DFT results

In₂AlMnSr (P4/mmm) | PBEsol (remark: not the ground state; doubtful; without LO-TO splitting) | highest Γ-point phonon frequency 428 1/cm
C2H6Cd (P21/c), at 6 GPa | HSE06+D3(BJ) (remark: without LO-TO splitting) | highest Γ-point phonon frequency 3234 1/cm
ZrHfS₂Te₂, 2D sheet, uniaxially strained in-plane by +1%, normal to a shortest lattice vector | CHGNet 0.3.0 (machine-learned potential) (remark: without LO-TO splitting) | highest Γ-point phonon frequency 239 1/cm
PdHf₃O (Cmcm) | PET-OMat-S (machine-learned potential) (remark: without LO-TO splitting) | highest Γ-point phonon frequency 405 1/cm
VTa₈ (I4/mmm) | SevenNet-l3i5 (machine-learned potential) (remark: without LO-TO splitting) | highest Γ-point phonon frequency 177 1/cm
HgPbSe₂ (C2/m) | MACE-MPA-0 (machine-learned potential) (remark: without LO-TO splitting) | highest Γ-point phonon frequency 126 1/cm
Ag₃RuMg₄ (P4/mmm) | PET-OMat-S (machine-learned potential) (remark: without LO-TO splitting) | highest Γ-point phonon frequency 282 1/cm
Ga₂PdCaGe (I4mm) | PBEsol (remark: without LO-TO splitting) | highest Γ-point phonon frequency 232 1/cm
FeTl₂BiO₆ (R3) | MACE-MPA-0 (machine-learned potential) (remark: not the ground state; without LO-TO splitting) | highest Γ-point phonon frequency 487 1/cm
TeAsI (P3m1) | PET-MAD-S 1.6+D3(BJ) (machine-learned potential) (remark: without LO-TO splitting) | highest Γ-point phonon frequency 215 1/cm
HgZn₂Te₃ (P1) | PET-OMat-S (machine-learned potential) (remark: without LO-TO splitting) | highest Γ-point phonon frequency 197 1/cm
TiHfBiKO₆ (F-43m) | PBEsol (remark: without LO-TO splitting) | highest Γ-point phonon frequency 856 1/cm
SnHfGe₂O₈ (C2/m) | PBEsol (remark: without LO-TO splitting) | highest Γ-point phonon frequency 792 1/cm
GaBN₂ (P-4m2) | PBEsol (remark: without LO-TO splitting) | highest Γ-point phonon frequency 935 1/cm
HfBa₂O₄ (I4/mmm), +1% biaxial strain parallel to (110) | PBEsol (remark: without LO-TO splitting) | highest Γ-point phonon frequency 544 1/cm
MgCuRbS₂ (Cmme) | PBEsol (remark: without LO-TO splitting) | highest Γ-point phonon frequency 409 1/cm
Cu₂TeI₆ (R-3) | PET-MAD-S 1.6+D3(BJ) (machine-learned potential) (remark: without LO-TO splitting) | highest Γ-point phonon frequency 186 1/cm
Ru₂YGeC (Cmcm) | PET-OMat-S (machine-learned potential) (remark: without LO-TO splitting) | highest Γ-point phonon frequency 908 1/cm
C₅H₁₀CdN₄O₄S₂ (P2₁2₁2₁), P = 6 GPa | rVV10 (remark: without LO-TO splitting) | highest Γ-point phonon frequency 3437 1/cm
Zr₅HfN₆ (P-62m) | SevenNet-0 (machine-learned potential) (remark: without LO-TO splitting) | highest Γ-point phonon frequency 557 1/cm
CuAuSO (R3m) | MACE-MPA-0 (machine-learned potential) (remark: without LO-TO splitting) | highest Γ-point phonon frequency 539 1/cm
MoLuN₂ (R-3m) | PET-OMAD-S (machine-learned potential) (remark: without LO-TO splitting) | highest Γ-point phonon frequency 626 1/cm
AlMn₂V₃ (P4/mmm) | PBEsol (remark: without LO-TO splitting) | highest Γ-point phonon frequency 360 1/cm
AuK₂ (P6/mmm) | HSE06 (remark: without LO-TO splitting) | highest Γ-point phonon frequency 133 1/cm
CoMoSi (F-43m) | PET-OMat-S (machine-learned potential) (remark: without LO-TO splitting) | highest Γ-point phonon frequency 317 1/cm
PbCr2O5 (P21/m) | CHGNet 0.3.0 (machine-learned potential) (remark: not the ground state; without LO-TO splitting) | highest Γ-point phonon frequency 682 1/cm
Zn₂BeSeTe₂ (P3m1) | PET-OMAD-S (machine-learned potential) (remark: without LO-TO splitting) | highest Γ-point phonon frequency 508 1/cm
Pt₄LaBa (F-43m) | MACE-MPA-0 (machine-learned potential) (remark: without LO-TO splitting) | highest Γ-point phonon frequency 176 1/cm
CS2 (P42/mnm) | optB88-vdW (remark: without LO-TO splitting) | highest Γ-point phonon frequency 1480 1/cm [experiment: CS2 (Cmce): highest zone-centre phonon = 1530 cm⁻¹ (ATR infrared)]
LiZrRhSi (F-43m) | MACE-MPA-0+D3(BJ) (machine-learned potential) (remark: without LO-TO splitting) | highest Γ-point phonon frequency 502 1/cm
Hg₂GeSe₄ (I-42m) | PET-OMAD-S (machine-learned potential) (remark: without LO-TO splitting) | highest Γ-point phonon frequency 269 1/cm
ZrNiO₃ (R-3) | MACE-MPA-0 (machine-learned potential) (remark: without LO-TO splitting) | highest Γ-point phonon frequency 623 1/cm